Calculated properties

| Crystal | Space group | Case | Functional | Remark | Formation energy [eV/atom] | observed |
|---|---|---|---|---|---|---|
| Hf4ZrSe10 | P-3m1 | - | PBE | doubtful: it includes the strain energy of another functional's geometry | -1.36 | - |
| B2 TiCu | Pm-3m | started as P4/mmm | PBE | - | -0.04 | TiCu (P4/nmm): formation enthalpy = -22.2 kJ/mol (powder, calorimetry) |
| ErNi9Ge2 | I4_1/amd | - | PBE | - | -0.34 | - |
| Hg2SnBr6 | - | sheet | PBE | - | -0.66 | - |